Within HSE06, alpha-MgH2 in P42/mnm is found to have a calculated least direct gap of 5.78 eV, a density of 1.45 g/cm³ and an energy above competing phases of -219 meV/atom. Experiment gives it a density of 1.4 g/cm³.
Within r2SCAN, Heusler ScCu₂Ga in Fm-3m, #225 is found to have a net magnetic moment of 0.00 μB per atom.
Within rev-vdW-DF2, LiCN in P4/nmm, #129 is found to have a density of 1.41 g/cm³ and an energy above competing phases of 439 meV/atom. Measurements on LiCN (Pnma) find a density of 1.075 g/cm³ (298 K).
Within r2SCAN, Li₅ScS₄ in R-3m, #166 (nonmagnetic calculation) is found to have a calculated band gap of 2.90 eV.
Tm₂Ni₉Be₈ in R-3m, #166 was studied in PBE (remark: 4f levels left out), where its calculated band gap equals 0.00 eV.
Within LDA, Rb2WO4 in C2/m is found to have a volume of 18.8 Å³ per atom. In experiments on Rb2WO4 (C2/m), the volume is 20.38 Å³/atom (diffraction).
Within r2SCAN, Ca₃MnS₄ in R-3m, #166 is found to have a density of 2.92 g/cm³, an energy above competing phases of 42 meV/atom and a cohesive energy of 4.75 eV/atom.
Within r2SCAN, Ba₃Cu₂Mn₄S₈ in C2/m, #12 is found to have a calculated least direct gap of 1.09 eV.
Within r2SCAN, P₂TeO₇ in P1, #1 is found to have a density of 3.70 g/cm³, an energy above competing phases of 7 meV/atom and a cohesive energy of 4.78 eV/atom.
Ba₂ZrTiN₄ in P4/nmm, #129 was studied in r2SCAN, where its density equals 5.69 g/cm³, its energy above competing phases equals 13 meV/atom and its cohesive energy equals 5.72 eV/atom.
SmCd₂Ga₂ in I4/mmm, #139 was studied in r2SCAN, where its formation energy equals -0.47 eV per atom.
K₂CrS₂ in Ibam, #72 was studied in r2SCAN, where its net magnetic moment equals 0.00 μB per atom.
Within r2SCAN, NaRuO₃ in Pnma, #62 is found to have a net magnetic moment of 0.00 μB per atom.
CaMgRhH₅ in P4/nmm, #129 was studied in DD-r²SCANH with spin-orbit coupling, where its excess of the least direct gap over the band gap by DD-r2SCANH equals 0.85 eV.
Sc2PbN in P63/mmc was studied in r2SCAN, where its net magnetic moment equals 0.00 μB per atom.
Na₃Nb₅O₁₀ in C2, #5 was studied in r2SCAN, where its net magnetic moment equals 0.00 μB per atom.
Within r2SCAN, CaYMn2O6 in Pmn21 is found to have a net magnetic moment of 0.70 μB per atom.
Within r²SCAN+U, Fe₄Mo₃O₁₃ in P1, #1 is found to have a volume of 25.1 Å³ per atom.
Li₂Pt(OH)₆ in P312, #149 was studied in HSE06, where its calculated least direct gap equals 4.05 eV.
Within r²SCAN+rVV10, MnNi2N in Pbcm is found to have a density of 7.75 g/cm³, an energy above competing phases of 78 meV/atom, a cohesive energy of 4.77 eV/atom and a states at Fermi level of 0.50 per eV per atom.
Within r²SCAN+U, Cr₂(HF₂)F₅ in Aem2, #39 is found to have a density of 3.36 g/cm³ and an energy above competing phases of 21 meV/atom.
Within PBE, TlBeF₃ in Pm-3m, #221 is found to have a net magnetic moment of 0.00 μB per atom.
Within r²SCAN+U, LiFeSiO₄ in Pc, #7 is found to have a net magnetic moment of 0.00 μB per atom.
KSiON in Pca2₁, #29 was studied in HSE06, where its calculated band gap equals 5.63 eV.
Within r²SCAN+rVV10, NiAs-type LaI is found to have a net magnetic moment of 0.00 μB per atom.
Ba3In2W2O12 in P-4m2 was studied in r2SCAN, where its formation energy equals -2.59 eV per atom.
Within HSE06, LuAgSe₂ in P-42₁m, #113 is found to have a calculated least direct gap of 1.88 eV.
Within a study of an altermagnet's splitting in HSE06 (with r²SCAN+U's k-mesh correction), LiMnCrF6 in P42nm is found to have a mean altermagnetic splitting in HSE06 of 0.061 eV.
ordered W₀.₄Mo₀.₆S₂ in Cm, #8 was studied in HSE06, where its calculated least direct gap equals 1.78 eV. In experiments on W0.4Mo0.6S2 (alloy, P63/mmc), the optical gap is 1.83 eV (film, 5.2 nm, A exciton peak in optical transmission).
NaSc₂InS₄ in P2/m, #10 was studied in r²SCAN+rVV10, where its density equals 3.47 g/cm³ and its cohesive energy equals 4.81 eV/atom.
CoNi7H in F-43m (double counting: fixed, kelvin: 600) was studied in PBEsol+DMFT at 600 K with a fixed double counting, where its magnetic ions' share of the states at the poorer edge of the gap by DMFT, taken as 0 if there is no gap or a wide band sets it equals 0.0 % and its mean lasting moment of the Co atoms by DMFT equals 1.5 μB.
Li₂CrCl₄ in C2/c, #15 was studied in a study of an altermagnet's splitting in HSE06 (with r²SCAN+U's k-mesh correction), where its mean altermagnetic splitting in HSE06 equals 0.008 eV.